Simulation summary

PBE gives titanium monocarbide in P6₃mc, hexagonal a crystallographic density Dx of 4.173 g/cm³, an average nearest-neighbor distance of 2.045 angstrom, a cell length a of 3.562 angstrom, a cell length c of 8.673 angstrom and a mean distance d_avg of the 4 nearest atoms from the Ti site of 2.080 angstrom. In experiments on TiC (cubic, Fm-3m), the density is 4.93 g/cm³ (293 K).
PBE gives CuPt-ordered InGaAs2 in R3m (-1% biaxial strain in the (0001) plane) (remark: without LO-TO splitting) a maximum zone-center phonon frequency (no LO-TO splitting) of 237 cm^-1.
PBEsol predicts that Al1 La2 O6 Sc1 in R3̄, rhombohedral has an average volume per atom of 12.0 Å^3/atom.
PET-OMat-S+D3(BJ) (machine-learned potential) predicts that Cd4Al6O12S in I-43m (-3% uniaxial strain along [111], other dimensions held) has an E_strained − E_unstrained of 6.508 meV atom⁻¹ and a uniaxial tensile stress (negative in compression) of -4.561 GPa.
PBE gives Ba2 Hf2 O5 S1 in Pmmm, orthorhombic an average volume per atom of 16.7 Å^3/atom.
LDA gives Mo1 S1 Se4 Te3 W3 in Pm, monoclinic a reciprocal of the direction-averaged inverse hole effective mass of 1.130 m0.
PBEsol gives C40 chromium disilicide (+1% uniaxial deformation along [0001]) a cell length a of 4.357 angstrom, a cell length c of 6.379 angstrom, a crystallographic density Dx of 5.137 g/cm³, an average nearest-neighbor distance of 2.470 angstrom, a min. Cr–1NN distance of 2.471 angstrom and a longest Cr bond length in the first coordination shell of 2.518 angstrom. As measured, unstrained CrSi2 (C40, P6222) has a density of 4910 kg/m³. As measured, unstrained CrSi2 (hexagonal C40, P6222) has a = 4.428, c = 6.369 Å.
r2SCAN gives wurtzite aluminium phosphide in P6₃mc, hexagonal a polycrystalline longitudinal elastic wave velocity vl of 8.215 km/s, a speed of sound (shear waves, polycrystal) of 4.643 km/s and a ΘD (elastic) of 561.8 K. Experiment gives AlP (F-43m) a Debye temperature of 687 K (300 K).
PBEsol predicts that Al2 As6 In5 P1 in Imm2, orthorhombic has an average volume per atom of 26.2 Å^3/atom.
PBE+D3(BJ) gives S1 Se1 W1 in P3m1, trigonal ((0001) biaxial strain, ε = +2.4%) a reciprocal of the direction-averaged inverse hole effective mass of 0.698 m0, an E_strained − E_unstrained of 16.51 meV atom⁻¹ and an average in-plane stress (tensile positive) of 5.882 GPa.
PBEsol predicts that TaSbO5 in P2/m has a theoretical minimum direct band gap of 1.659 eV.
PBEsol gives Ca1 Co2 O4 in Fd3̄m, cubic an average volume per atom of 10.5 Å^3/atom.
SevenNet-l3i5 (machine-learned potential) predicts that scandium aluminate in Cm, monoclinic has an average volume per atom of 11.4 Å^3/atom. Measurements on ScAlO3 (Pnma) find a volume of 9.30 Å³/atom (283 K, diffraction).
HSE06@PBE gives Zr3S5Se in P3m1 a theoretical VBM–CBM gap of 1.25 eV.
TPSS gives C7 Nb5 Ta2 in C2/m, monoclinic (C2/m atomic arrangement with 38% mixed pairs) a density of states within about 0.4 eV of the Fermi energy of 0.343 states/eV per atom.
PW91 predicts that Cu1 La1 O3 Rb1 in Imm2, orthorhombic (at 6 GPa) has a density of states within about 0.2 eV of the Fermi energy of 0.160 states/eV per atom.
HSEsol gives grattarolaite (Fe₃PO₇) ((0001) biaxial strain, ε = -2.25%) (remark: not the ground state) a theoretical VBM–CBM gap of 3.19 eV.
PBEsol predicts that Na2PtH4 in I4/mmm has a theoretical VBM–CBM gap of 2.04 eV.
PET-MAD-S 1.6 (machine-learned potential) predicts that N2 Sc1 Y1 in P3m1, trigonal ((0001) biaxial strain, ε = -1%) has an E_strained − E_unstrained of 3.165 meV atom⁻¹ and an average in-plane stress (tensile positive) of -3.970 GPa.
r2SCAN predicts that Ba3 Cr1 O6 Zn1 in R3̄c, rhombohedral has a total magnetic moment per atom of 0.00 μ_B/atom.
PET-MAD-S 1.6 (machine-learned potential) gives zirconium orthosilicate in F4̄3m, cubic an average volume per atom of 23.2 Å^3/atom. Experimentally, ZrSiO4 (I41/amd) has a volume of 10.90 Å³/atom (diffraction).
SevenNet-l3i5 (machine-learned potential) predicts that MgFeO2 in P4/mmm has a lowest zone-center optical phonon frequency (negative if imaginary) of -254.1 cm^-1.
PBEsol predicts that BeLa3PS4 in P-43m (-2% biaxial strain in the (001) plane) has a crystallographic density Dx of 4.410 g/cm³, an average nearest-neighbor distance of 2.430 angstrom, a min. S–1NN distance of 2.073 angstrom, a longest S bond length in the first coordination shell of 2.073 angstrom and a strain along the (001) plane normal of 2.335 %.
EAM (force field) predicts that Fe2Ni3 in P-3m1 (-1.5% biaxial strain in the (0001) plane) has an average volume per atom of 10.7 Å^3/atom.